DFT results

Compound & Symmetry & System & measured & Functional & Remark & Calculated minimum direct band gap [eV] \\
\hline
tetragonal PbTiO$_3$ & P4mm, #99 & - & - & GGA-PBEsol & - & 2.368 \\
Mn2GeS4 & I-42m & - & - & r²SCAN & doubtful: it relaxed to a cell whose proportions differ from the given one's by over 8% & 2.401 \\
Cd$_3$Hg$_3$Se$_2$Te$_4$ & Cm, #8 & uniaxial strain ε = -1.2% along [010] & - & CAM-B3LYP & - & 2.998 \\
KNaAg$_2$Se$_2$ & P$\bar{3}$m1, #164 & - & - & HSE & - & 0.916 \\
Nb$_2$MoO$_8$ & P1, #1 & (001)-plane biaxial strain: +1.6% & - & MN12-SX & - & 4.265 \\
MgZnO2 & R3m & +3.6% biaxial strain in the (10-10) plane & MgZnO2 (alloy, P63mc): band gap 4.5 eV (film) & r²SCAN0 & - & 4.180 \\
Cd$_2$MgS$_2$Te & P3m1, #156 & - & - & TPSSh & - & 0.927 \\
MgAg$_2$GeS$_4$ & I$\bar{4}$2m, #121 & - & - & HSE & - & 2.023 \\
BTe & P-3m1 & - & - & evGW0@r²SCAN & - & 3.637 \\
TiSi$_3$C$_4$ & P$\bar{4}$m2, #115 & - & - & DD-RSH-CAM & - & 2.278 \\
Mg$_2$Cd$_3$S$_3$Se$_2$ & R3m, #160 & (0001)-plane biaxial strain: +1.5% & - & optB88-vdW & - & 0.873 \\
ScAlO$_3$ & R$\bar{3}$, #148 & fixed GaAlO$_3$ cell & - & r²SCAN+D3(BJ)-ATM & - & 5.418 \\
LiSi$_2$P$_3$ & Imm2, #44 & - & - & optB86b-vdW & - & 0.187 \\
MgV$_2$O$_6$ & C2/m, #12 & - & - & ωB97X & - & 9.681 \\
ZnAlPS & R3m, #160 & - & - & PBE0-1/3 & - & 4.410 \\
SrSb$_2$SnO$_6$ & R3, #146 & uniaxial strain ε = +3% along [0001] & - & GW (G0W0 from r²SCAN) & - & 4.845 \\